{"formula": "Al4Hf3Pd2Sc3", "sg": "F-43m", "xc": "DFT-r2SCAN", "volume [Å³/atom]": 18.8}
{"formula": "BaGa2Te4", "sg": "Cccm", "xc": "r2SCAN+rVV10", "volume [Å³/atom]": 34.9}
{"formula": "LiCoP", "sg": "P4/nmm", "xc": "DFT-r2SCAN", "volume [Å³/atom]": 13.1}
{"formula": "In15MoO24", "sg": "C2", "xc": "DFT-r2SCAN", "volume [Å³/atom]": 13.1}
{"formula": "B2Fe2Si", "sg": "P4/mbm", "xc": "DFT-r2SCAN", "volume [Å³/atom]": 8.5}
{"formula": "Li4N6Si2Sr3", "sg": "Cm", "xc": "DFT-r2SCAN", "volume [Å³/atom]": 13.1}
{"formula": "Al2Fe9SiZr6", "sg": "P63/mcm", "xc": "DFT-r2SCAN", "volume [Å³/atom]": 15.1}
{"formula": "CaHf2N3", "sg": "Fddd", "xc": "DFT-r2SCAN", "volume [Å³/atom]": 12.3}
{"formula": "AgAsLi2", "sg": "F-43m", "xc": "r2SCAN+rVV10", "volume [Å³/atom]": 15.3}
{"formula": "BeNiAl4O8", "sg": "P63mc", "xc": "r2SCAN+U", "volume [Å³/atom]": 8.8}
{"formula": "AlO6Y3", "sg": "Cmc21", "xc": "DFT-r2SCAN", "volume [Å³/atom]": 13.1}
{"formula": "O2TaTi3", "sg": "P-6m2", "xc": "DFT-r2SCAN", "volume [Å³/atom]": 12.3}
{"formula": "HfN3Sc2", "sg": "P-3m1", "xc": "r2SCAN+rVV10", "volume [Å³/atom]": 11.4}
{"formula": "BaPdSi", "sg": "P-6m2", "xc": "r2SCAN+rVV10", "volume [Å³/atom]": 25.6}
{"formula": "TaTe2", "sg": "P-62c", "xc": "r2SCAN+rVV10", "volume [Å³/atom]": 28.7, "measured": "TaTe2 (C2/m): volume = 26.32 Å³/atom (diffraction)"}
{"formula": "La2Pd", "sg": "Pnma", "xc": "DFT-r2SCAN", "volume [Å³/atom]": 29.3}